ordered Ge0.5Si2.5N4 [No. 6], neutral Ge-on-Si antisite defect (Ge(Si)) (site 2 of 5), 28-atom supercell, referenced to the pure elements by DFT (PBEsol) (remark: doubtful: it includes the strain energy of another functional's geometry) => defect formation enthalpy ΔHf 2.55 eV
Si3CSn2 [No. 44], (010) slab, 5.9-Å-thick slab by DFT (PBEsol) => near-Fermi-level density of states (DOS, window half-width ≈ 0.2 eV) 0.742 states/eV per atom
4H-tin disulfide, two-dimensional structure, 4 layers thick by PBEsol+D3(BJ)+SOC (remark: doubtful) => E_vac − E_VBM 6.61 eV [lab value: SnS2 (P-3m1): ionisation energy 6.54 eV]
Pd2Si [P-62m] by RPBE => near-Fermi-level density of states (DOS, window half-width ≈ 0.4 eV) 0.215 states/eV per atom
Ti2TaNbSi8 [No. 6] by PET-MAD-S 1.6 (machine-learned potential) => Hill shear modulus 96.31 GPa, Young's modulus E in the Hill approximation 235.3 GPa, highest Gamma-point phonon wavenumber of the calculated cell 453.6 cm^-1, ΔE_mix vs. P21/m TiNbSi4 and P21/m TiTaSi4 -0.444 meV/atom, νH 0.222, longitudinal acoustic velocity (polycrystalline average) 6.863 km/s
SnCSi6 [No. 160], neutral vacancy on the Sn sublattice (V(Sn)), 32-atom supercell, referenced to the pure elements by vdW-DF-cx (remark: doubtful: it includes the strain energy of another functional's geometry) => defect formation enthalpy ΔHf 1.72 eV
Sb2AsS2 [No. 12], (110) slab, 11.0-Å-thick slab by r2SCAN meta-GGA => electron affinity χ 4.75 eV
YNbPd [No. 107] by DFT (PBEsol) => formation enthalpy -0.18 eV/atom
Ba3In2O6 [No. 139], (101) slab, 8.2-Å-thick slab by DFT (PBEsol) => surface energy 0.70 J/m^2
ordered Mg0.5Cd0.5Se [No. 160], (11-20) slab, 8.5-Å-thick slab by r2SCAN meta-GGA => electron affinity χ 3.82 eV
Hf2TiC3 [No. 10] by DFT (PBEsol) => near-Fermi-level density of states (DOS, window half-width ≈ 0.4 eV) 0.151 states/eV per atom
zirconium nitride (ZrN) [No. 194] by MACE-MPA-0 (machine-learned potential) => V/N 12.3 A^3/atom [lab value: ZrN (Fm-3m): volume 11.99 Å³/atom (diffraction)]
PdNiGeSi, (010) surface slab, slab thickness of about 12 Å, surface indexed in the ordered cell by DFT (PBE) => work function Φ 4.72 eV
hexagonal rhenium diboride, substitutional S on the B site (S(B)), 1 of 16 replaced by LAK (remark: doubtful: it includes the strain energy of another functional's geometry) => substitutional energy 3.37 eV
HfTiGeSi3 [C2], (100) surface, 8.6 Å film by PET-OMat-S (machine-learned potential) => surface energy 1.49 J/m^2
titanium orthosilicate (TiSiO4) [No. 31], (100) slab, 8.4-Å-thick slab by DFT-LDA => E_vac − E_VBM 6.54 eV
Heusler FeCo2Ge [No. 225], (110) slab, 6.0-Å-thick slab by PET-OMat-S (machine-learned potential) => surface energy 1.61 J/m^2
VNiSi [No. 216] by r2SCAN meta-GGA => maximum site-projected spin moment 0.910 Bohr magnetons
fluorite-type Al2Cu, (110) slab, 10.1-Å-thick slab by DFT-LDA => near-Fermi-level density of states (DOS, window half-width ≈ 0.2 eV) 0.337 states/eV per atom
SnGeBi4Te8 [No. 12], two-dimensional structure, 2 layers thick by HSE06@PBE => calculated energy gap 0.88 eV
TaWS4 [No. 187], substitutional Fe on the W site (Fe(W)), 1 of 4 replaced by PET-OMat-S (machine-learned potential) (remark: doubtful: it includes the strain energy of another functional's geometry) => substitutional energy 2.45 eV
W3ReS6Se2 [No. 8], two-dimensional structure, 2 layers thick by PBE+D3(BJ) => energy of cleavage 0.62 J/m^2
SnBiSbTe4 [No. 160] by DFT-LDA (remark: without LO-TO splitting) => maximum zone-center phonon frequency (no LO-TO splitting) 160 cm^-1
Ga3Al2PSb4 [No. 44], (100) slab, 4.2-Å-thick slab by DFT (PBEsol) => E_vac − E_VBM 4.84 eV